Calculated properties

compound	space group	case	experimental value	theory	remark	result
Mg3BiPAs2	P-6m2	-	-	DFT (PBE)	-	V/N 30.2 A^3/atom
rutile TiO<sub>2</sub>	-	-0.75% uniaxial strain along [001]	unstrained TiO2 (P42/mnm): volume 10.41 Å³/atom (diffraction)	GFN1-xTB (tight binding)	-	V/N 9.2 A^3/atom
PdNi3In2	P-6m2	-	-	RPBE	-	enthalpy of formation -0.09 eV atom⁻¹
ordered Cd<sub>0.5</sub>Zn<sub>0.5</sub>Se	No. 26	on the lattice of CdZnS2	-	Stillinger-Weber (force field)	-	compression modulus 99 GPa
Ga<sub>2</sub>CdO<sub>4</sub>	No. 82	-	-	r2SCAN meta-GGA	-	m<sub>h</sub>* (harmonic average over directions) 0.847 mₑ; shear modulus (VRH average) 27.58 GPa; aggregate Young's modulus Y (VRH) 74.61 GPa; single-crystal elastic constant C11 124.1 GPa; single-crystal elastic constant C12 87.42 GPa
SnBi4Te7	P-3m1	+1.5% biaxial strain in the (0001) plane	-	GFN1-xTB (tight binding)	-	V/N 29.7 A^3/atom
ordered Mg<sub>0.25</sub>Cd<sub>0.75</sub>Te	No. 156	+2% uniaxial strain along [11-20]	-	DFT (PBE)	-	a-axis lattice constant 4.639 Å; c lattice constant 15.13 Å; ρ 5.062 g cm⁻³; average distance from each atom to its closest neighbor 2.842 Å; minimum first-shell coordination distance d<sub>min</sub> of Cd 2.850 Å; distance from Cd to its farthest first-shell neighbor 2.867 Å
InTlP<sub>2</sub>	No. 160	-	-	PBE+D4	without LO-TO splitting	highest-frequency Γ mode without LO–TO splitting 313 cm-1
MoO3	Pna21	+2.25% shear strain between [001] and [010]	unstrained MoO3 (orthorhombic alpha-MoO3, Pnma): band gap 3.2 eV	HSE06@PBE	-	computed energy gap 3.17 eV
marcasite-type RuSb<sub>2</sub>	-	-	Debye temperature 359 K (single crystal, calorimetric, specific heat)	r2SCAN+rVV10	-	Debye temperature Θ<sub>D</sub> from the average sound velocity 377.1 K
AlIn3Sb4	P-43m	-	-	WC	-	lowest zone-center optical phonon frequency (negative if imaginary) 37.18 cm-1
CrC2	P6/mmm	on the lattice of CrB2	-	DFT (PBEsol)	-	magnetization M 0.65 μ_B/atom
VLi<sub>8</sub>O<sub>6</sub>	No. 148	+2.25% biaxial strain in the (0001) plane	-	r2SCAN meta-GGA	doubtful	spin polarisation near the Fermi level 100 %
SnHfS<sub>2</sub>Se<sub>2</sub>	No. 156	-	-	optB88-vdW	-	lowest zone-center optical phonon frequency (negative if imaginary) 26.23 cm-1
L11 NiCu	R-3m	-	-	DFT (PBE)	doubtful: it includes the strain energy of another functional's geometry	relative total energy (P4/nmm phase taken as zero) -2.97 meV atom⁻¹
BiSb<sub>3</sub>S<sub>2</sub>Te<sub>4</sub>	No. 8	+0.8% uniaxial strain along [100]	-	PET-MAD-S 1.6+D3(BJ) (machine-learned potential)	-	V/N 30.5 A^3/atom
MnGaAlS4	-	sheet	-	DFT (PBE)	-	near-Fermi-level density of states (DOS, window half-width ≈ 0.2 eV) 0.247 states/eV per atom; spin polarisation near the Fermi level 20.98 %; largest on-site spin moment 3.970 Bohr magnetons
InSb3Se2Te4	Cm	-	-	DFT (PBEsol)	-	⟨d<sub>NN</sub>⟩ (In site, 6-fold coordination) 3.007 Å
AlGaPSb	No. 25	on the lattice of GaAlAsSb	-	DFT (PBEsol)	-	average distance from each atom to its closest neighbor 2.511 Å; ⟨d<sub>NN</sub>⟩ (P site, 4-fold coordination) 2.470 Å
zincblende AlSb	-	on the lattice of GaSb	unstrained AlSb (zincblende, F-43m): smallest direct gap 2.3 eV (0 K, at zone centre)	B3PW91	-	computed smallest direct gap 2.541 eV
B<sub>3</sub>As<sub>2</sub>Sb	No. 44	on the lattice of B3P2Sb	-	GLLB-SC	-	computed smallest direct gap 1.626 eV
Sn<sub>2</sub>TaS<sub>3</sub>Se<sub>3</sub>	No. 156	-	-	DFT-LDA	-	V/N 21.7 A^3/atom
Fe<sub>3</sub>LaB<sub>4</sub>O<sub>12</sub>	No. 155	-0.75% biaxial strain in the (0001) plane	-	rSCAN	not the ground state	magnetization M 0.75 μ_B/atom
VTaO<sub>5</sub>	No. 11	+2.4% biaxial strain in the (001) plane	-	PBE+D3(BJ)	doubtful	CBM effective mass 1.87 mₑ
VSi<sub>5</sub>C<sub>6</sub>	No. 115	-	-	PET-OMat-S (machine-learned potential)	-	V/N 10.7 A^3/atom
Al8P4Sb3As	R3m	-4.5% biaxial strain in the (0001) plane, other dimensions held	-	DFT-LDA	doubtful: it includes the strain energy of another functional's geometry	strain energy 31.06 meV atom⁻¹
ZrO<sub>2</sub>	No. 137	-1.2% biaxial strain in the (001) plane	unstrained ZrO2 (tetragonal, P42/nmc): highest zone-centre phonon 648 cm⁻¹ (powder, Raman spectroscopy)	CHGNet 0.3.0 (machine-learned potential)	without LO-TO splitting	highest-frequency Γ mode without LO–TO splitting 585 cm-1
ordered InP<sub>0.5</sub>As<sub>0.5</sub>	No. 25	+1.5% biaxial strain in the (001) plane	-	DFT (PBEsol)	-	V/N 27.1 A^3/atom
NbTe<sub>2</sub>	-	2D sheet	-	SevenNet-0 (machine-learned potential)	-	average in-plane Young's modulus of the sheet 26.65 N/m
HfZrS4	-	sheet, +1.2% uniaxial strain along a shortest lattice vector	-	DFT (PBE)	-	a-axis lattice constant 3.719 Å; lattice parameter b 6.347 Å; average distance from each atom to its closest neighbor 2.563 Å; thickness t measured between outermost atomic centres 2.878 Å; minimum first-shell coordination distance d<sub>min</sub> of S 2.555 Å; distance from S to its farthest first-shell neighbor 2.580 Å
TaZnNdPbO<sub>6</sub>	No. 216	at 20 GPa	-	MACE-MPA-0 (machine-learned potential)	-	V/N 12.0 A^3/atom
ordered NiGe<sub>0.25</sub>Si<sub>0.75</sub>	No. 6	-	-	DFT (PBE)	-	near-Fermi-level density of states (DOS, window half-width ≈ 0.2 eV) 0.299 states/eV per atom